Q: What does HSE06 give for CrSe4Te2W2 [No. 156] (remark: not the ground state; doubtful)?
A: The computed smallest direct gap is 1.205 eV.

Q: What does WC give for PbRh10Sn [No. 12] (ε_[100] = +2%, uniaxial)?
A: The density of states within about 0.4 eV of the Fermi level is 1.278 states/eV per atom.

When unstrained Ga4Mn (Im-3m) is measured, the band gap is 0 eV (a metal, no gap).
Q: What does r2SCAN give for Ga4Mn [No. 229] (+2% (001) biaxial strain)?
A: The computed band gap is 0.0 eV.

Task: estimate the PBEsol result for As2Ga2In5P5 [No. 160] (pressure: 1 GPa).
Answer: lowest optical phonon at the zone centre (negative if imaginary) 29.14 cm⁻¹

Q: What does HLE16 give for ZnTa2O6 [C2]?
A: The mean electronic relative permittivity is 4.040 and the long-wavelength refractive index (mean over directions) is 2.010.

Task: estimate the r2SCAN result for AlBaO8P2 [No. 164].
Answer: formation energy -2.7 eV/atom

Task: estimate the PBEsol result for C4Ti3W [No. 187] (remark: without LO-TO splitting).
Answer: highest zone-center phonon frequency 679 cm-1

Task: estimate the WC result for ClF2Na [No. 194].
Answer: computed smallest direct gap 2.517 eV

Task: estimate the AM05 result for BaNbRhAs2 [I-4m2].
Answer: formation energy -0.8 eV/atom

Q: What does r2SCAN give for CaCdHP [No. 186]?
A: The formation energy is -0.7 eV/atom.

Task: estimate the LDA result for Cu2LaNi3 [No. 191] ((0001)-plane biaxial strain: +2.4%, cell clamped out of plane).
Answer: density of states within about 0.2 eV of the Fermi level 0.584 states/eV per atom

Task: estimate the PBEsol result for SnGe3 [P-4m2].
Answer: formation energy 0.0 eV/atom